Simulation summary

Sc-Ru-Tl compound Sc₃Ru₂Tl (#123)
functional: rSCAN
density of electronic states g(E) within roughly 0.2 eV on either side of the Fermi level: 0.448 states/eV per atom

cesium rubidium phosphide (CsRb₂P) (#225)
functional: PBEsol+D3(BJ)
calculated energy band gap: 1.24 eV

GeSi₃ (#122), under uniaxial strain of -3% in the [100] direction
functional: r²SCAN
remark: without LO-TO splitting
top zone-centre optical mode: 509 cm-1
measured: Si0.75Ge0.25 (diamond-type random alloy, Fd-3m): highest zone-centre phonon = 502 cm⁻¹ (film, 300 K, Raman scattering)

Ir6Zn3ZrAl2 (Immm), +1.5% biaxial strain in the (100) plane
functional: PET-OMat-S (machine-learned potential)
remark: without LO-TO splitting
top zone-centre optical mode: 296 cm-1

Mg₂Ca₄SSe₅ (#12)
functional: r²SCAN
cell volume per atom: 23.8 Å^3/atom

TaLa₂LiS₄O₂ (#1)
functional: MACE-MPA-0 (machine-learned potential)
incompressibility: 50 GPa

potassium thallium lead iodide (KTlPbI₄) (#8)
functional: N12
m_e*: 0.42 m_0

calcium thorium sulfide (Ca₂ThS₄) (#65)
functional: SevenNet-0 (machine-learned potential)
cell volume per atom: 27.6 Å^3/atom

Zn₆SeTe₅ (#156)
functional: HSE06
calculated lowest direct bandgap: 1.620 eV
hole effective mass (harmonic mean over directions): 0.294 m_0

Zr-Ag-Al compound Zr₂AgAl₃ (#166)
functional: EAM (force field)
cell volume per atom: 18.6 Å^3/atom

CsAsN₂ (#227)
functional: r²SCAN
lowest ω_opt(Γ) (< 0 if imaginary): -221.2 cm-1

Zr-Cu-Al-Sn compound Zr₃CuAl₃Sn₂ (#189)
functional: optB88-vdW
remark: doubtful: the average over energy may be far from the value at the Fermi level itself, and can even change the other way
density of electronic states g(E) within roughly 0.2 eV on either side of the Fermi level: 0.252 states/eV per atom